DFT results

## rutile SnO2, +3.6% shear strain between [001] and [110]
PET-MAD-S 1.6+D3(BJ) (machine-learned potential) results
remark: without LO-TO splitting
top zone-centre optical mode: 768 cm^-1
measured: unstrained SnO2 (rutile, P42/mnm): highest zone-centre phonon 777 cm⁻¹ (single crystal, B2g mode)

## RhRb4O4 (C2/m, monoclinic)
MACE-MPA-0 (machine-learned potential) results
remark: without LO-TO splitting
top zone-centre optical mode: 606 cm^-1

## SnLa2CaO6 (R3, rhombohedral)
MACE-MPA-0 (machine-learned potential) results
remark: without LO-TO splitting
top zone-centre optical mode: 566 cm^-1

## CdCuAgSiS4 (I-4, tetragonal)
DFT (PBEsol) results
remark: without LO-TO splitting
top zone-centre optical mode: 492 cm^-1

## WRuO5 (Amm2, orthorhombic)
DFT (PBEsol) results
remark: without LO-TO splitting
top zone-centre optical mode: 902 cm^-1

## Cu3Au-type MgPt3
DFT-LDA results
remark: without LO-TO splitting
top zone-centre optical mode: 286 cm^-1

## Ga3YN4 (Pmm2, orthorhombic)
r2SCAN meta-GGA results
remark: without LO-TO splitting
top zone-centre optical mode: 696 cm^-1

## Zn4Ag4Ge (I4/mmm)
MACE-MPA-0 (machine-learned potential) results
remark: without LO-TO splitting
top zone-centre optical mode: 146 cm^-1

## CdPb3S4 (R3m), at 0.5 GPa
SevenNet-0 (machine-learned potential) results
remark: without LO-TO splitting
top zone-centre optical mode: 266 cm^-1

## In2Ga2SSe3 (Pm), -3% biaxial strain in the (001) plane
PET-OMat-S+D3(BJ) (machine-learned potential) results
remark: without LO-TO splitting
top zone-centre optical mode: 305 cm^-1

## GaPd3Ca2 (R-3m, rhombohedral)
HSE06 hybrid DFT results
remark: without LO-TO splitting
top zone-centre optical mode: 230 cm^-1

## InCu2Ta (Fm-3m, cubic)
HSE06 hybrid DFT results
remark: without LO-TO splitting
top zone-centre optical mode: 181 cm^-1

## ZnCdMgS3 (P3m1, trigonal)
DFT (PBEsol) results
remark: without LO-TO splitting
top zone-centre optical mode: 366 cm^-1

## La2AsS (P4/mmm, tetragonal)
DFT-LDA results
remark: without LO-TO splitting
top zone-centre optical mode: 232 cm^-1

## FeNb2 (P-3m1, trigonal)
DFT (PBEsol) results
remark: without LO-TO splitting
top zone-centre optical mode: 262 cm^-1

## GeCu2O4 (Fddd)
r2SCAN meta-GGA results
remark: without LO-TO splitting
top zone-centre optical mode: 779 cm^-1

## ZnCdMg2O4 (Pmmm, orthorhombic)
r2SCAN+rVV10 results
remark: without LO-TO splitting
top zone-centre optical mode: 576 cm^-1

## infinite-layer CuSrO2 (P4/mmm, tetragonal), -1.6% biaxial strain in the (001) plane
HSE06 hybrid DFT results
remark: without LO-TO splitting
top zone-centre optical mode: 570 cm^-1
measured: unstrained CuSrO2 (Cmcm): highest zone-centre phonon 580 cm⁻¹ (single crystal, polarized far-infrared reflectivity fit)

## Nb2Si (I4/mcm)
PET-OMAD-S (machine-learned potential) results
remark: without LO-TO splitting
top zone-centre optical mode: 361 cm^-1

## CuHf2C (P6_3/mmc, hexagonal)
SevenNet-l3i5 (machine-learned potential) results
remark: without LO-TO splitting
top zone-centre optical mode: 522 cm^-1

## MoW3Si2C6 (P3m1, trigonal)
DFT (PBEsol) results
remark: without LO-TO splitting
top zone-centre optical mode: 778 cm^-1

## SnSi4GeC4 (Cm, monoclinic)
r2SCAN meta-GGA results
remark: without LO-TO splitting
top zone-centre optical mode: 838 cm^-1

## PdB (P-3m1, trigonal)
r2SCAN meta-GGA results
remark: without LO-TO splitting
top zone-centre optical mode: 618 cm^-1

## GaRhFeZr (F-43m, cubic), -0.75% biaxial strain in the (001) plane
MACE-MPA-0 (machine-learned potential) results
remark: without LO-TO splitting
top zone-centre optical mode: 203 cm^-1

## wurtzite ZnO (P63mc), -3% biaxial strain in the (10-10) plane, other dimensions held
PBEsol+U results
remark: without LO-TO splitting
top zone-centre optical mode: 593 cm^-1
measured: unstrained ZnO (P63mc): highest zone-centre phonon 551.7 cm⁻¹ (single crystal, 10 K, inelastic neutron scattering)

## Mg3SSe2 (Immm), at 10 GPa
DFT (PBEsol) results
remark: without LO-TO splitting
top zone-centre optical mode: 319 cm^-1

## RhMgLiH6 (F-43m, cubic)
MACE-MPA-0 (machine-learned potential) results
remark: without LO-TO splitting
top zone-centre optical mode: 1924 cm^-1

## RuSrSi3 (I4mm, tetragonal)
PET-OMat-S (machine-learned potential) results
remark: without LO-TO splitting
top zone-centre optical mode: 353 cm^-1

## VB2 (R-3m, rhombohedral), +1.6% uniaxial strain along [0001]
HSE06 hybrid DFT results
remark: without LO-TO splitting
top zone-centre optical mode: 1007 cm^-1

## PbCdAg2S4 (I-42m, tetragonal)
DFT (PBEsol) results
remark: without LO-TO splitting
top zone-centre optical mode: 283 cm^-1

## Sn2S3Se (P-3m1, trigonal)
r2SCAN+D3(BJ) results
remark: without LO-TO splitting
top zone-centre optical mode: 331 cm^-1

## K4TeSe (P4/mmm, tetragonal)
vdW-DF-cx results
remark: without LO-TO splitting
top zone-centre optical mode: 151 cm^-1